Calculated properties

trigonal intermetallic MnNi4Co5 (P3m1), uniaxial strain ε = -3% along [1-100] by MEAM (force field) -> volume 11 Å³ per atom
8H-SiC, uniaxial strain ε = -1.6% along [1-100] by PBE -> volume 10 Å³ per atom [experiment: unstrained SiC (8-layer polytype, P63mc): volume 10.34 Å³/atom (diffraction)]
tetragonal Pb2HgSn2Te5 (lead mercury tin telluride) (P4mm), at 1 GPa by PBEsol -> volume 30 Å³ per atom
cubic intermetallic AuZn3 (Pm-3m) by PBEsol -> volume 15 Å³ per atom [experiment: AuZn3 (Pm-3n): volume 15.43 Å³/atom (diffraction)]
monoclinic Hf2Ti3N5 (hafnium titanium nitride) (C2/m), +2% (001) biaxial strain by PET-MAD-S 1.6 (machine-learned potential) -> volume 11 Å³ per atom
monoclinic Al2B2N3P (Cm) by LDA -> volume 10 Å³ per atom
trigonal PbSi5C4Ge2 (P3m1) by PBEsol -> volume 15 Å³ per atom
TaWCo6 (P-6m2), +0.75% biaxial strain in the (11-20) plane by PET-OMat-S (machine-learned potential) -> volume 12 Å³ per atom